DFT results

r2SCAN+U run on Ac2MnO4 (space group P42/ncm, tetragonal) finished: calculated density = 8.62 g/cm3, energy relative to the most stable decomposition products = 36 meV per atom
r2SCAN+rVV10 run on Hg2ZnAs2 (space group P212121, orthorhombic) finished: theoretical minimum direct energy gap = 0.24 eV
r2SCAN+rVV10 run on LiZr2RhIrCuSn2 (space group R3m, rhombohedral) finished: formation energy per atom = -0.71 eV/atom
r2SCAN run on xenotime-type scandium arsenate, temperature: 300 finished: lattice thermal conductivity along the most conductive direction at 300 K (BTE, r2SCAN) = 11.91 W/m-K, isotropic average of the lattice thermal conductivity tensor at 300 K without isotopic disorder (phonon Boltzmann equation, r2SCAN meta-GGA) = 10.31 W/m-K, r2SCAN BTE 4ph share of heat-carrying phonon scattering at T = 300 K = 6.4 %, cutoff MFP giving half of the total lattice thermal conductivity at 300 K by the BTE with the r2SCAN meta-GGA = 26.3 nm, r2SCAN phonon thermal conductivity in the a direction at 300 K from Boltzmann transport theory = 9.50 W/m-K, BTE-calculated b-direction phonon thermal conductivity κ_ph at 300 K in r2SCAN = 9.50 W/m-K
r2SCAN run on LiAuZn2 (space group Fm-3m), (221) surface finished: work function φ = 3.78 eV
Boltzmann equation in the hybrid HSE06 run on ScGa2RhO6 (space group Cm, monoclinic) finished: proportion of lattice thermal conductivity due to interband phonon tunnelling at 300 K (Boltzmann transport, HSE06) = 0.50 %, anisotropy factor κ_lat(max)/κ_lat(min) at T = 300 K from the BTE with the HSE06 hybrid functional = 2.55, lattice contribution to the thermal conductivity at 300 K, minimized over direction (Boltzmann equation, HSE06 hybrid functional) = 19.64 W/m-K, average phonon linewidth as a percentage of frequency at 300 K from a BTE calculation at the HSE06 level = 0.67 %, average lattice thermal conductivity at 300 K (HSE06) = 31.9 W/m-K
r2SCAN, from the optical spectrum run on Hf24N23 (space group P31m, trigonal), wavelength: 633, thickness: 10 finished: Drude plasma energy ħω_p = 3.29 eV
r2SCAN+rVV10 run on Cu2ZnGeTe3S (space group Cm) finished: photon-energy span of the hyperbolic band = 0.00 eV, C* (CIE L*C*h) = 4, CIELAB lightness = 62, a* = -1, b* (yellowness/blueness) = -4, fraction of incident solar radiation absorbed by a flat surface = 67 %
r2SCAN run on Zr3Mo3SiC5 (space group R3m) finished: Allen–Dynes logarithmic average frequency = 16.7 meV, intrinsic London penetration depth calculated with r²SCAN = 129 nm, clean-limit coherence length (r2SCAN) = 12 nm, relative width of the superconducting gap distribution on the Fermi surface (r2SCAN functional) = 49 %, electron–phonon coupling constant times mean square phonon energy in r2SCAN = 752 meV²
r2SCAN run on Ge3N4 (germanium nitride) (space group P-43m, cubic), temperature: 300 finished: lattice thermal conductivity along the most conductive direction at 300 K (BTE, r2SCAN) = 103.34 W/m-K, isotropic average of the lattice thermal conductivity tensor at 300 K without isotopic disorder (phonon Boltzmann equation, r2SCAN meta-GGA) = 124.71 W/m-K, r2SCAN BTE 4ph share of heat-carrying phonon scattering at T = 300 K = 1.7 %, cutoff MFP giving half of the total lattice thermal conductivity at 300 K by the BTE with the r2SCAN meta-GGA = 217.8 nm, r2SCAN phonon thermal conductivity in the a direction at 300 K from Boltzmann transport theory = 103.34 W/m-K, BTE-calculated b-direction phonon thermal conductivity κ_ph at 300 K in r2SCAN = 103.34 W/m-K
r2SCAN run on SrLu3GaSiO9 (space group P21/c, monoclinic) finished: G-modulus = 69 GPa
HSE06 run on Sc2Pt2BiSb (space group P-4m2) finished: formation energy per atom = -1.25 eV/atom
LDA run on NaMg2Bi2 (space group C2/m, monoclinic) finished: formation energy per atom = -0.30 eV/atom
r2SCAN+U run on BaCo2Mn2O8 (space group C2/m) finished: calculated density = 4.69 g/cm3, energy relative to the most stable decomposition products = -16 meV per atom
r2SCAN run on K2Ta2O5 (space group P42/mmc) finished: formation energy per atom = -2.58 eV/atom
r2SCAN run on α-aluminium fluoride finished: atomic volume = 10.8 Å^3/atom; vs experiment: volume = 10.90 Å³/atom (diffraction)
PBEsol run on Pd2PtCdIn2 (space group Pmc21, orthorhombic) finished: magnetization M = 0.00 μB/atom
r2SCAN run on Na4Tl4Al6Si6O24BrF(10-10) slab (space group R3, rhombohedral) finished: surface formation energy = 1.07 J m⁻²
HSE06+D3 run on Al2GeTe4 (space group R-3m, rhombohedral) finished: formation energy per atom = -0.31 eV/atom
r2SCAN run on HfTi2O6(010) slab (space group Pbcn, orthorhombic) finished: surface formation energy = 1.19 J m⁻²
r2SCAN run on Ca2Nb2O7 (calcium pyroniobate) (space group Cc, monoclinic) finished: atomic volume = 12.9 Å^3/atom; vs experiment: Ca2Nb2O7 (Pna21): volume = 12.73 Å³/atom (293 K, diffraction)
r2SCAN run on D022 TaPd3(111) slab finished: work function φ = 4.52 eV
r2SCAN run on hexagonal Mn5Si3 (space group P63/mcm), (10-12) surface finished: work function φ = 4.38 eV
r2SCAN run on GaAsHI (space group P3m1, trigonal) finished: theoretical Kane parameter E_p for the transition across the lowest direct bandgap = 2.10 eV
vdW-DF3-opt2 run on Ga2Si2As2TeSe (space group P3m1, trigonal) finished: calculated density = 4.56 g/cm3, energy relative to the most stable decomposition products = 50 meV per atom
PBEsol, at 300 K with vibrations run on PdHg (space group P63/mmc, hexagonal) finished: PBEsol volume at 300 K including vibrational effects = 17.73 Å^3/atom; vs experiment: PdHg (P4/mmm): volume = 16.91 Å³/atom (diffraction)
r2SCAN run on Zr2As3Se (space group P4mm, tetragonal) finished: formation energy per atom = -1.08 eV/atom
a calculation of effective masses (r2SCAN on HSE06+D3's structure, without spin-orbit coupling) run on GaTeCl (space group Pbca, orthorhombic) finished: energy separation between the highest and second-highest valence bands at the VBM k-point = 0.05 eV
r2SCAN run on LuBiS3 (space group Pnma), (102) surface finished: surface formation energy = 0.61 J m⁻²
r2SCAN run on NdRhSe3 (space group Cmcm) (remark: 4f moments left out) finished: magnetization M = 0.00 μB/atom
r2SCAN run on C40 WAl2(0001) slab finished: surface formation energy = 1.99 J m⁻²
r2SCAN run on CsRbWO2F4 (space group Ama2) finished: G-modulus = 12 GPa, Young modulus = 32 GPa